compound	symmetry	system	experiment	theory	remark	result
LaZnSn	Ima2	-0.8% uniaxial deformation along [010]	-	PET-MAD-S 1.6 (machine-learned potential)	doubtful: it relaxed to a cell whose proportions differ from the given one's by over 8%	volume 26 Å³ per atom
Ca2Zn3O5	Immm	-	-	PBE	-	formation energy -1.9 eV/atom
MnCoPdPt	Pmm2	in the MnCoPdNi lattice	-	PBE	-	avg. NN distance r_NN 2.598 Å; average nearest-neighbor distance at the 12-coordinate Pt site 2.626 Å
HfCo3	R-3m	-	-	PET-OMat-S (machine-learned potential)	-	formation energy -0.2 eV/atom
thortveitite-type Mn2P2O7	-	(100) biaxial strain, ε = +1%	Mn2P2O7 (C2/m): a = 6.62, b = 8.578, c = 4.538 Å (powder, 296 K, X-ray diffraction, on the paper's own axes); unstrained Mn2P2O7 (monoclinic, C2/m): density = 3.71 g/cm³ (298 K)	LDA	-	cell parameter a 6.515 Å; cell length b 8.528 Å; lattice constant c 4.559 Å; volumetric mass density 3.822 g/cm^3; avg. NN distance r_NN 1.640 Å; shortest Mn–neighbor distance in the first coordination shell 2.091 Å
WCrAlC	P6_3mc	-	-	MACE-MPA-0 (machine-learned potential)	-	formation energy -0.2 eV/atom
Ga2Al2SnO8	C2/m	+2% uniaxial deformation along [001]	-	PET-OMAD-S (machine-learned potential)	-	volume 11 Å³ per atom
ordered Cs0.5Na0.5NbO3	P4/mmm	-	-	r2SCAN	-	volumetric mass density 5.529 g/cm^3; avg. NN distance r_NN 2.180 Å; cell parameter a 5.715 Å; lattice constant c 4.024 Å; average nearest-neighbor distance at the 12-coordinate Na site 2.823 Å
rocksalt AgBr	-	(111) biaxial strain, ε = -1%	-	AM05	-	lowest optical phonon frequency at Γ (imaginary shown as negative) 83.32 cm-1
spinel MnNi2O4	-	-	-	SevenNet-l3i5 (machine-learned potential)	not the ground state	polycrystalline P-wave velocity 6.203 km s⁻¹; S-wave velocity of the polycrystalline material 2.834 km s⁻¹; Debye characteristic temperature from elastic data 435.4 K
ordered Ge0.1875Si0.8125	Pm	+1.5% biaxial strain in (001), no Poisson relaxation	-	PBE	doubtful	CBM effective mass 0.28 m₀
CoNiGeSi	P2_1	-1.5% biaxial strain in (100), no Poisson relaxation	-	PBEsol	-	calculated bandgap 0.0 eV
Pt7Au	Fm-3m	-	-	r2SCAN+SOC	-	formation energy 0.0 eV/atom
HfGeO4	Cmmm	-	-	SCAN	-	formation energy -2.8 eV/atom
MoSSe	P-6m2	-0.5% uniaxial deformation along [0001]	MoSSe (P3m1): highest zone-centre phonon = 442 cm⁻¹ (film, 1 layer, 10 K, Raman)	SevenNet-l3i5+D3(BJ) (machine-learned potential)	without LO-TO splitting	highest Γ-point phonon frequency 460 cm-1
Ta3WSi8	C2	-	-	r2SCAN	-	volumetric mass density 9.020 g/cm^3; avg. NN distance r_NN 2.522 Å; cell parameter a 3.408 Å; cell length b 13.03 Å; lattice constant c 7.903 Å; angle β between the conventional lattice vectors a and c 93.41 degrees